Simulation summary

Formula	Symmetry	System	Functional	Average volume per atom [Å3/atom]	observed
CaMg2Bi2	P-3m1	pressure: 4 GPa	PET-OMAD-S (machine-learned potential)	26.9	CaMg2Bi2 (P-3m1) at ambient pressure: volume 29.57 Å³/atom (173 K, diffraction)